First-principles data

ZnAs2 in P21/c
functional: AM05
heat of formation: -0.12 eV/atom
observed: formation enthalpy -73.61 kJ/mol (emf of a molten-salt cell)

β-Na2S2 in P63/mmc
functional: r2SCAN
heat of formation: -1.01 eV/atom
observed: formation enthalpy -398 kJ/mol, or -1.03 eV/atom (powder, 298.15 K, experimental value quoted from the National Bureau of Standards tables)